Calculated properties

* B4LuO12Ti3 (R32, no. 155): r²SCAN formation energy per atom -2.95 eV/atom
* CrO4Os (P-421m, no. 113): r2SCAN+U formation energy per atom -1.72 eV/atom
* Cl3CsCu2 (Cmcm, no. 63): PBE formation energy per atom -0.99 eV/atom
* BaP2Zn2 (P-3m1, no. 164): PBE formation energy per atom -0.68 eV/atom
* ZnCo2O4 (Fd-3m): r²SCAN formation energy per atom -1.50 eV/atom
* As4Cu2K9 (R-3m, no. 166): PBE formation energy per atom -0.35 eV/atom
* Mn2CrI4Br3 (R-3m): r2SCAN+rVV10 formation energy per atom -0.72 eV/atom
* CsAs (P21/c): r2SCAN+rVV10 formation energy per atom -0.62 eV/atom
* MnO6TbW (Pna21, no. 33): r2SCAN+U formation energy per atom -2.74 eV/atom
* CrCuO7V (Cc, no. 9): PBE formation energy per atom -1.56 eV/atom
* ilmenite-type LiO3Ta (R-3, no. 148): PBE formation energy per atom -2.67 eV/atom; vs observed: LiO3Ta (rhombohedral, R3c): formation enthalpy = -1416 kJ/mol (powder, 298 K, oxide melt solution calorimetry with thermochemical cycle)
* LaMgCu2 (Fm-3m): r²SCAN formation energy per atom -0.11 eV/atom